Calculated properties

Formula & Symmetry & Case & Functional & Remark & Result & experiment \\
\hline
Mg$_4$TeS$_3$ & Amm2 & - & HSE06 hybrid DFT & - & B$_0$ 46 GPa & - \\
ZrTiFe$_4$Zn$_{40}$ & F$\bar{4}$3m & - & SevenNet-0 (machine-learned potential) & - & volume per atom 15 Å3/atom & - \\
La5Ag2Sb & I4/mcm & Cu substituting for Ag, 1 in 8 & HSE06 hybrid DFT & - & DOS within ~0.4 eV of E$_F$ 0.901 states/eV per atom & - \\
NaGeBiTe$_3$ & P3m1 & neutral Bi vacancy, 24-atom simulation cell & HSE06 hybrid DFT & doubtful & net spin magnetization integrated over the cell 1 μB & - \\
HfCuGa & P$\bar{6}$2m & - & r2SCAN meta-GGA & - & volume per atom 16 Å3/atom & - \\
Ti$_2$CAs & R$\bar{3}$m & Ti-site vanadium, on 1 of 14 sublattice sites & r²SCAN+rVV10 & - & energy of substitution 0.9 eV & - \\
MgSn2O3 & Pmmn & neutral O vacancy (2-fold site), 24-atom cell, from the pure elements & MACE-MPA-0+D3(BJ) (machine-learned potential) & - & E$_f$ 4.3 eV & - \\
FePd$_2$Zn & - & (110) film, thickness of about 8 Å, with substitution of the outermost Zn by In & vdW-DF-cx & - & work function Φ 4.4 eV & - \\
CaCo$_6$Sb$_4$ & P$\bar{6}$m2 & neutral Co vacancy (10-fold site), 33-atom simulation cell & HSE06 hybrid DFT & - & DOS within ~0.4 eV of E$_F$ 0.192 states/eV per atom; spin polarization ratio near the Fermi energy 52.71 %; net spin magnetization integrated over the cell 27 μB; maximum atom-resolved spin moment 1.901 μB & - \\
Zr$_6$NbRh$_5$(001) surface & Immm & 6.9 Å thick film & r²SCAN+SOC & doubtful: it includes the strain energy of another functional's geometry & specific surface energy 1.7 J/m² & - \\
TaW$_3$S$_2$Se$_6$ & P3m1 & - & DFT-LDA & - & DOS within ~0.4 eV of E$_F$ 0.203 states/eV per atom & - \\
Cu$_3$AsS$_4$ & P$\bar{4}$3m & - & WC & - & DOS within ~0.4 eV of E$_F$ 0.399 states/eV per atom & - \\
La$_2$FeAlO$_6$(100) surface & I4/m & 5.4 Å thick film & MACE-MPA-0+D3(BJ) (machine-learned potential) & not the ground state & specific surface energy 1.2 J/m² & - \\
AgPS & Pnma & (100) surface, 5.9 Å film & optB88-vdW & doubtful: it includes the strain energy of another functional's geometry & specific surface energy 0.4 J/m² & - \\
BiIn$_2$SbTe$_6$ & Cm & neutral Te on the In site (site 2 of 2), 30-atom simulation cell & r²SCAN+D3(BJ) & - & theoretical widest gap in the density of states around E$_F$ 0.202 eV; theoretical energy of the lowest unoccupied state relative to the highest occupied state 0.000 eV & - \\
Mg$_4$PdAg$_2$Sn & R$\bar{3}$m & neutral Mg vacancy (14-fold site), 32-atom simulation cell & HSE06 hybrid DFT & - & DOS within ~0.4 eV of E$_F$ 0.258 states/eV per atom & - \\
Sc$_4$TiAs$_5$ & - & (100) film, ~8 Å thick ({310} of the parent cubic lattice), outermost Sc replaced by Lu & HSE06 hybrid DFT & - & work function Φ 3.9 eV & - \\
Hf$_6$N$_2$O & P$\bar{3}$1m & - & HSE06 hybrid DFT & - & DOS within ~0.4 eV of E$_F$ 0.474 states/eV per atom & - \\
MgPt$_5$Pd$_2$(100) surface & I4/mmm & 7.8 Å thick film & r2SCAN meta-GGA & - & theoretical bandgap energy 0.0 eV & - \\
NiAl2O4 & Fd-3m & Co substituting for Ni, 25% Co & GAM & doubtful: the cells may differ in a second way, such as a distortion that only some of them made, so their differences needn't come from the stated change & DOS within ~0.4 eV of E$_F$ 0.430 states/eV per atom & - \\
baddeleyite-type TiO$_2$ & - & - & GGA-PBEsol & - & volume per atom 10 Å3/atom & volume 8.68 Å³/atom (diffraction) \\
Ta3W2N5 & Amm2 & neutral Ta-on-W antisite (site 1 of 2), 50-atom cell, from the pure elements & HSE06 hybrid DFT & doubtful: it includes the strain energy of another functional's geometry & E$_f$ -2.6 eV & - \\
rock-salt TiC & Fm-3m & Re substituting for Ti, 12.5% Re & mBEEF & - & DOS within ~0.4 eV of E$_F$ 0.331 states/eV per atom & - \\
YAG (Y$_3$Al$_5$O$_{12}$) & Ia$\bar{3}$d & Y-site Hf, on 1 of 12 sublattice sites & SevenNet-0 (machine-learned potential) & - & energy of substitution 0.7 eV & - \\
CoCuAl$_5$ & R3m & - & GGA-PBEsol & - & DOS within ~0.2 eV of E$_F$ 0.430 states/eV per atom; spin polarization ratio near the Fermi energy -12.20 %; maximum atom-resolved spin moment 0.593 μB & - \\
Au$_3$In$_4$Sn$_2$ & I$\bar{4}$m2 & neutral Au vacancy (next to 4 In and 4 Sn), relative to the pure elements, supercell of 45 atoms & r2SCAN meta-GGA & doubtful & E$_f$ 1.0 eV & - \\
HfRh$_3$B & Pm$\bar{3}$m & neutral Hf vacancy, 35-atom simulation cell & HSE06 hybrid DFT & doubtful: the moment doesn't fit the electron count, so bands are partly filled on this k-mesh & theoretical energy of the lowest unoccupied state relative to the highest occupied state 0.000 eV; net spin magnetization integrated over the cell 1.254 μB; maximum atom-resolved spin moment 0.102 μB & - \\
TiVInC & P-3m1 & neutral Ti vacancy, 32-atom cell, from the pure elements & GGA-PBEsol & - & E$_f$ 5.1 eV & - \\
TiNb$_2$Mo$_3$(010) surface & Amm2 & 9.1 Å thick film & GGA-PBEsol & - & work function Φ 4.6 eV & - \\
Al6P5Sb & C2 & - & BEEF-vdW & doubtful & hole eff. mass (directional harmonic avg.) 0.348 m_0 & - \\
cubic ZrN & - & Zr-site Cr, doped with 12.5% chromium & PBEsol+SOC & - & DOS within ~0.4 eV of E$_F$ 0.448 states/eV per atom; net spin magnetization integrated over the cell 1.796 μB; maximum atom-resolved spin moment 2.048 μB; maximum absolute site-resolved orbital moment m$_{orb}$ 0.029 μB & - \\
Nb$_4$Pt$_5$Ge$_5$ & C2 & neutral Pt vacancy (8-fold site), relative to the pure elements, supercell of 28 atoms & DFT-LDA & doubtful: it includes the strain energy of another functional's geometry & E$_f$ 3.2 eV & - \\